PBE+D3 gives monoclinic GeSi3C6 (space group Cm) (ε_biax = +1.2% in the (010) plane) a density of states within about 0.2 eV of the Fermi level of 0.138 states/eV per atom. LAK gives orthorhombic GaAlNAs (space group Pmm2) (at the lattice parameters of GaAlNP) a density of states within about 0.2 eV of the Fermi level of 0.078 states/eV per atom. LDA predicts that Mg5In (space group P-62m) (-1.5% uniaxial strain along [0001]) (remark: doubtful) has a density of states within about 0.2 eV of the Fermi level of 0.391 states/eV per atom. LDA predicts that orthorhombic Hf2Ti2NbN5 (space group Imm2) has a density of states within about 0.2 eV of the Fermi level of 0.422 states/eV per atom. r²SCAN gives B2 MnNi (space group Pm-3m) a density of states within about 0.2 eV of the Fermi level of 0.494 states/eV per atom, a mean Fermi velocity of 4.806 10⁵ m/s, a spin polarisation near the Fermi level of -38.54 % and a largest spin moment on one atom of 3.827 μB. GGA-PBEsol gives rock-salt CrN (remark: not the ground state) a density of states within about 0.2 eV of the Fermi level of 1.159 states/eV per atom, a mean Fermi velocity of 2.516 10⁵ m/s, a spin polarisation near the Fermi level of 55.36 % and a largest spin moment on one atom of 1.748 μB. When it is measured, the ordered moment is 2.4 μB (for Cr, in the orthorhombic phase below the Néel point, by neutron diffraction). RPBE predicts that cubic ZrSe2 (space group Fm-3m) (remark: doubtful) has a density of states within about 0.2 eV of the Fermi level of 0.414 states/eV per atom. r²SCAN gives trigonal WMoN2 (space group P-3m1) (ε_biax = +2% in the (0001) plane) a density of states within about 0.2 eV of the Fermi level of 0.437 states/eV per atom and a mean Fermi velocity of 7.221 10⁵ m/s. GGA-PBEsol gives Ti4AlSi3 (space group Pm) (-0.8% biaxial strain in the (010) plane) a density of states within about 0.2 eV of the Fermi level of 0.518 states/eV per atom, an energy relative to the unstrained cell of 1.669 meV/atom and a mean in-plane stress, positive in tension of -2.065 GPa. LDA gives cubic NbW (space group Pm-3m) a density of states within about 0.2 eV of the Fermi level of 0.597 states/eV per atom and a mean Fermi velocity of 8.091 10⁵ m/s. revPBE predicts that tetragonal Pb2BiTaO6 (space group P4/mmm) has a density of states within about 0.2 eV of the Fermi level of 0.156 states/eV per atom. r²SCAN predicts that orthorhombic HfTi3Si4 (space group Pmmm) has a density of states within about 0.2 eV of the Fermi level of 0.489 states/eV per atom.